When 4H-SiC (+2.4% (0001) biaxial strain) is calculated with DFT-PBEsol, the cell volume per atom is 10.8 Å³/atom. In experiments on unstrained SiC (27-layer polytype, R3m), the volume is 10.34 Å³/atom (diffraction).
When ordered GaP0.2As0.8 in R3m (+1% (0001) biaxial strain) is calculated with r2SCAN+D3(BJ), the hole conductivity effective mass (directional harmonic mean) is 0.112 m_0.
When rock-salt CaS in Fm-3m (-1.2% biaxial strain in the (111) plane) is calculated with PET-OMat-S (machine-learned potential), the cell volume per atom is 23.0 Å³/atom. When unstrained CaS (Fm-3m) is measured, the volume is 23.03 Å³/atom (diffraction).
We ran DFT (LDA) on AgLiTa2O6 in Cmmm and found that its calculated minimum direct energy gap is 1.567 eV.
We ran DFT-r2SCAN on ordered Sn0.5Ge0.5 in P6_3mc and found that its S-wave velocity of the polycrystalline material is 2.500 km s⁻¹ and its Debye characteristic temperature from elastic data is 269.4 K.
We ran DFT (LDA) on InAlN2 in Cm (+1.5% uniaxial strain along [100]) and found that its cell volume per atom is 12.5 Å³/atom.
When a sheet of NbS2 (on the lattice of NbSe2) is calculated with DFT-PBEsol, the density of electronic states g(E) within roughly 0.2 eV on either side of the Fermi level is 1.006 states/eV per atom.
When Ga2 In1 N3 in R3 is calculated with PET-MAD-S 1.6 (machine-learned potential), the cell volume per atom is 12.7 Å³/atom.
We ran MACE-MPA-0 (machine-learned potential) on O4 Ta1 Tl1 in Cmc2_1 ((001) biaxial strain, ε∥ = +1.6%, ε⊥ = 0) and found that its E_strained − E_unstrained is 6.279 meV per atom and its mean in-plane stress σ∥ (positive = tensile) is 4.258 GPa.
When Ag1 In1 Mo2 O8 in I-4 (P = 20 GPa) is calculated with HSE06@PBE, the calculated minimum direct energy gap is 2.063 eV.
We ran SevenNet-0 (machine-learned potential) on ordered SbP0.5As1.5Ga in Cm and found that its lowest optical phonon frequency at Γ (imaginary shown as negative) is 29.17 1/cm.
When Li3AgCl3Br in I4mm (+2% uniaxial strain along [110]) is calculated with PBE+D3, the cell volume per atom is 19.4 Å³/atom.
When P2 Ti1 V1 in Imm2 (+1.6% (010) biaxial strain) is calculated with SevenNet-0 (machine-learned potential), the E_strained − E_unstrained is 3.950 meV per atom and the mean in-plane stress σ∥ (positive = tensile) is 2.702 GPa.
We ran DFT-PBE on Cd7 S5 Se2 in R3m (-1.5% (0001) biaxial strain) and found that its cell volume per atom is 26.7 Å³/atom.
When C1 Nb2 in P-3m1 (+1.5% shear deformation between [11-20] and [0001]) is calculated with DFT-PBE, the calculated Eg is 0.00 eV. In experiments on unstrained NbC0.5 (alloy, orthorhombic), the band gap is 0 eV (a metal, no gap).
We ran rev-vdW-DF2 on Al1 Br2 Pb2 Pd3 in Imm2 (P = 1.5 GPa) and found that its cell volume per atom is 23.2 Å³/atom.
When Sr2HfZrO6 in I4/m (+1.6% biaxial strain in the (001) plane) is calculated with DFT-PBEsol, the cell volume per atom is 13.9 Å³/atom.
We ran PBE+D4 on Sb2 Te3 in R-3m and found that its lowest optical phonon frequency at Γ (imaginary shown as negative) is 52.15 1/cm.
When Ba2ZrSnO6 in P4/mmm (+3.6% biaxial strain in the (110) plane, other dimensions held) is calculated with HSE06@PBE, the calculated minimum direct energy gap is 4.589 eV. Experimentally, unstrained BaZr0.5Sn0.5O3 (alloy, Pm-3m) has a band gap of 4.2 eV (UV-vis diffuse reflectance at room temperature).
We ran PET-OMat-S (machine-learned potential) on ordered In0.5Ga0.5As in P3m1 (-1% (10-10) biaxial strain) and found that its lowest optical phonon frequency at Γ (imaginary shown as negative) is 42.21 1/cm.
When Hf1 Mo1 Pt8 in P-1 (-2.4% strain applied along the [001] axis) is calculated with PET-MAD-S 1.6 (machine-learned potential), the cell volume per atom is 15.6 Å³/atom.
We ran HSE06@PBE on O6 Pb2 Sn1 Zr1 in R3m (-2.25% strain applied along the [0001] axis) and found that its calculated Eg is 4.42 eV.
When Hf1 O6 Pb2 Sn1 in P4/mmm is calculated with DFT-PBE, the electron effective mass is 0.28 m_0.
When wurtzite BeO in P6_3mc (+1.6% strain along [0001], no Poisson relaxation) is calculated with DFT-PBE, the ⟨ε∞⟩ is 3.102. In the lab, unstrained BeO (wurtzite, P63mc) shows an electronic permittivity of 2.95.
When In1 Li3 O2 in Cmme is calculated with DFT-r2SCAN, the cell volume per atom is 14.0 Å³/atom.
We ran PBE0@PBE on CuPt-ordered Ga0.5Al0.5As (P = 1.5 GPa) and found that its calculated Eg is 2.38 eV.
We ran LAK on Hg1 Pb1 Se2 in R-3m (P = 6 GPa) and found that its cell volume per atom is 25.8 Å³/atom.
We ran DFT-PBEsol on ordered Na0.5Li0.5Br in P4/mmm (lattice fixed to that of NaLiCl2) (remark: without LO-TO splitting) and found that its top zone-centre optical mode is 270 1/cm.
When ordered Zn0.5Cd0.5O in P4/mmm ((100) biaxial strain, ε∥ = +3.6%, ε⊥ = 0) is calculated with DFT-r2SCAN, the lowest optical phonon frequency at Γ (imaginary shown as negative) is -173.7 1/cm.
We ran DFT-PBE on Fe3 Ga4 Pd7 in R3 and found that its cell volume per atom is 14.8 Å³/atom.
We ran DFT-PBEsol on Cd4 Hg3 Se1 Te6 in Cm and found that its cell volume per atom is 33.5 Å³/atom.
When Br2 Mn1 in C2/m (+4.5% shear deformation between [010] and [001]) is calculated with rev-vdW-DF2, the maximum site-projected spin moment is 4.368 μB, the E_strained − E_unstrained is 1.038 meV per atom and the shear component of the stress tensor is 0.281 GPa. Experimentally, unstrained Br2 Mn1 (CdI2 type, P-3m1) has an ordered moment of 5 μB (for Mn).